Computed values

Compound  Symmetry  System  Method  Remark  Result  expt.
Ge2Sb2Te5  Cm  -2.4% uniaxial strain along [001]  DFT (PBEsol)  -  elastic strain energy 4.390 meV per atom; axial stress under uniaxial loading (tensile positive) -1.871 GPa  -
full-Heusler NbFe$_{2}$Al  -  (001)-plane biaxial strain: +1.5%, cell clamped out of plane  DFT (PBE)  -  elastic strain energy 8.267 meV per atom; average in-plane stress (tensile positive) 7.126 GPa  -
tetragonal calcium zirconium oxide CaZrO$_{3}$  P4mm, no. 99  at the lattice parameters of PbZrO$_{3}$  DFT (PBE)  -  mean NN distance 2.119 Å; ⟨d⟩ from the Ca site to its 4 NNs 2.430 Å  -
orthorhombic GaAlNP  Pmm2, no. 25  -  RPBE  doubtful  DOS within ~0.2 eV of E$_{F}$ 0.033 states/eV per atom  -
monoclinic calcium cobalt vanadium oxide Ca$_{3}$CoVO$_{6}$  C2/c, no. 15  -  PBE+U  -  magnetic moment per atom 0.36 μB/atom  -
orthorhombic W$_{3}$GeSi$_{5}$  Imm2, no. 44  -  PET-MAD-S 1.6 (machine-learned potential)  -  lowest optical phonon frequency at Γ (imaginary shown as negative) 132.3 cm^-1  -
chalcopyrite CuGaSe$_{2}$  I$\bar{4}$2d, no. 122  uniaxial strain ∥ [110]: +3%, transverse dimensions constant  DFT (PBEsol)  -  mean NN distance 2.414 Å; shortest Se–X distance (X in the first shell) 2.402 Å; maximum first-shell Se–neighbour separation r$_{max}$ 2.465 Å  -
demicheleite-(I) (BiSI)  Pnma  -1.5% uniaxial strain along [100]  r2SCAN+rVV10  -  calculated smallest valence-to-conduction band gap at the same k-point 2.065 eV  unstrained BiSI (Pnma): smallest direct gap = 1.63 eV (room-temperature photoluminescence peak)